DFT results

1. V2O5 in C2/m: r2SCAN+rVV10 density 3.33 g/cm³, energy above competing phases 40 meV/atom, cohesive energy 5.90 eV/atom [observed: V2O5 (Pmmn): density = 3.357 g/cm³, cohesive energy = 5.56 eV per atom]
2. Co3F8 in P-1: r2SCAN+U net moment 0.3 μB per atom
3. BiSr2Te2 in Pmn2_1: r2SCAN+rVV10 calculated band gap 0.1 eV
4. PtPdF6 in R-3: PBE density 6.09 g/cm³, energy above competing phases -68 meV/atom, cohesive energy 3.31 eV/atom
5. CrBiTeO6 in P-31c: r2SCAN+U density 6.95 g/cm³, energy above competing phases -17 meV/atom
6. Ni3Ca2Ge2Si2 in Cmcm: r2SCAN volume 17 Å³ per atom
7. Mn5Rb2S6 in Cm: r2SCAN energy of formation -1.2 eV per atom
8. Ru2CeSi2 in I4/mmm: PBE volume 17 Å³ per atom [observed: volume = 17.15 Å³/atom (diffraction)]
9. BiRbCs2F6 in Fm-3m: r2SCAN electronic permittivity by r2SCAN 2.26
10. barium ditelluride in I4/mcm: r2SCAN+rVV10 volume 39 Å³ per atom
11. Y2Mg7S10 in P-1: HSE06 calculated least direct gap 3.09 eV
12. ScFeCs2O4 in Pc: r2SCAN+U density 4.45 g/cm³, energy above competing phases 21 meV/atom
13. TiAlCsS4 in I-4: r2SCANh calculated least direct gap 2.94 eV, density 2.67 g/cm³
14. CsReON2 in Pbcm: r2SCAN calculated band gap 2.4 eV
15. GdPtAu4 in R3m: r2SCAN volume 19 Å³ per atom
16. HfTaCo6Be2B2 in P6/mmm: r2SCAN volume 10 Å³ per atom